Calculations on rutile O$_{2}$W in P4$_{2}$/mnm with PBE (remark: without LO-TO splitting) yield a highest-frequency Γ mode without LO–TO splitting of 701 cm⁻¹.

With PBE+U, we obtain for Ga$_{2}$Ni$_{2}$O$_{9}$Y$_{2}$ in Pbam an atomic volume of 12.8 Å3/atom.

Calculations on LiHgB2C2 in P-3m1 with vdW-DF-cx yield an electronic density of states near the Fermi level (within about 0.2 eV) of 0.234 states/eV per atom.

Calculations on HfWO5 in Pm (+1.5% biaxial strain in the (100) plane) with SevenNet-0 (machine-learned potential) yield a strain-induced change in total energy of 3.812 meV atom⁻¹ and a mean biaxial stress (tension positive) of 2.678 GPa.

With HSE06, we obtain for In2ScAlO6 in P-6m2 a calculated band-gap energy of 3.90 eV.

Calculations on CaO$_{3}$Zr in P3m1 (under biaxial strain of -2% in the (0001) plane) with SevenNet-l3i5+D3(BJ) (machine-learned potential) (remark: without LO-TO splitting) yield a highest-frequency Γ mode without LO–TO splitting of 616 cm⁻¹.

Calculations on In$_{2}$S$_{3}$ in R$\bar{3}$m (under biaxial strain of +0.75% in the (0001) plane) with PET-OMat-S+D3(BJ) (machine-learned potential) yield a strain-induced change in total energy of 1.039 meV atom⁻¹ and a mean biaxial stress (tension positive) of 0.992 GPa.

With PBEsol, we obtain for NbOTe in Pmn2$_{1}$ a mass per unit volume of 7.429 g/cc, an average nearest-neighbor distance ⟨d$_{NN}$⟩ of 2.288 Å, an a-axis length of 3.533 Å, a b-axis length of 5.361 Å, a c of 5.582 Å and a mean bond length between the Nb site and its 3 nearest neighbours of 2.042 Å.

Calculations on Mo$_{2}$NiSi$_{4}$Ti in Pm (-3% strain along the [100] axis, no transverse cell relaxation) with PBE yield an average nearest-neighbor distance ⟨d$_{NN}$⟩ of 2.387 Å, a min. Ni–1NN distance of 2.283 Å and a d$_{max}$ from Ni to its first coordination shell of 2.520 Å.

With PBE, we obtain for CdHgSTe in P3m1 an atomic volume of 31.3 Å3/atom.

With PBEsol, we obtain for glaserite-type K$_{3}$NaO$_{8}$Se$_{2}$ (under uniaxial strain of +3% in the [1$\bar{1}$00] direction) an atomic volume of 16.2 Å3/atom. In the lab, unstrained K3NaO8Se2 (P-3m1) shows a volume of 16.29 Å³/atom (diffraction).

Calculations on N$_{8}$W$_{3}$ in Cmmm (under biaxial strain of +0.5% in the (100) plane) with SCAN yield an electronic density of states near the Fermi level (within about 0.4 eV) of 0.758 states/eV per atom.

Calculations on wurtzite InN in P6$_{3}$mc (under biaxial strain of -2.4% in the (11$\bar{2}$0) plane) with GFN1-xTB (tight binding) (remark: without LO-TO splitting) yield a highest-frequency Γ mode without LO–TO splitting of 444 cm⁻¹. As measured, InN (F-43m) has a highest zone-centre phonon of 457 cm⁻¹ (film, Raman scattering).

Calculations on a 2D slab of CaCl$_{4}$Hg with MACE-MPA-0 (machine-learned potential) yield a frequency of the lowest Γ-point optical mode (negative values denote imaginary frequencies) of -33.09 cm⁻¹.

Calculations on a nanosheet of VReS4 (ε_biax = +1% in plane) with AM05 yield an effective mass of electrons of 0.52 mₑ.

Calculations on Hf2P3I3 in Pm (+1% biaxial strain in the (001) plane) with PBE+D3(BJ) yield a strain-induced change in total energy of 1.071 meV atom⁻¹ and a mean biaxial stress (tension positive) of 0.619 GPa.

With PBE, we obtain for S$_{4}$VZr in Pc (spin polarization neglected) (remark: doubtful: it includes the strain energy of another functional's geometry) an energy difference E − E$_{FM}$ (reference initialized as FM) of 245.5 meV per V atom.

Calculations on AsCl3 in P212121 (-3% uniaxial strain along [001]) with r²SCAN+D3(BJ) yield a calculated band-gap energy of 4.11 eV.

Calculations on MoW$_{3}$ in R$\bar{3}$m (+2% biaxial strain in (0001), no Poisson relaxation) with PBE yield an electronic density of states near the Fermi level (within about 0.2 eV) of 0.506 states/eV per atom, a Fermi velocity averaged over the Fermi surface of 7.329 10⁵ m/s, a strain-induced change in total energy of 25.42 meV atom⁻¹ and a mean biaxial stress (tension positive) of 12.32 GPa.

Calculations on Ge$_{2}$O$_{6}$SnZr in R3m with LAK yield an atomic volume of 14.3 Å3/atom.

With PBEsol, we obtain for GaN$_{5}$Sc$_{2}$Y$_{2}$ in R3m (fixed Y$_{2}$Sc$_{2}$InN$_{5}$ cell) a calculated direct gap E$_{g}$,dir of 1.122 eV.

With PBEsol+SOC, we obtain for a 2D slab of GeSc$_{2}$Te$_{4}$ (remark: doubtful: the k-mesh, or the interpolation on it, may be too coarse) a work function φ of 4.97 eV.

Calculations on a sheet of Hf2SSe2Te (on the lattice of Pt2SSe2Te) with PBE (remark: doubtful) yield a work function φ of 4.85 eV.

Calculations on Cu$_{7}$Ni in Fm$\bar{3}$m (-2.4% biaxial strain in (001), no Poisson relaxation) with PBEsol yield a calculated band-gap energy of 0.00 eV.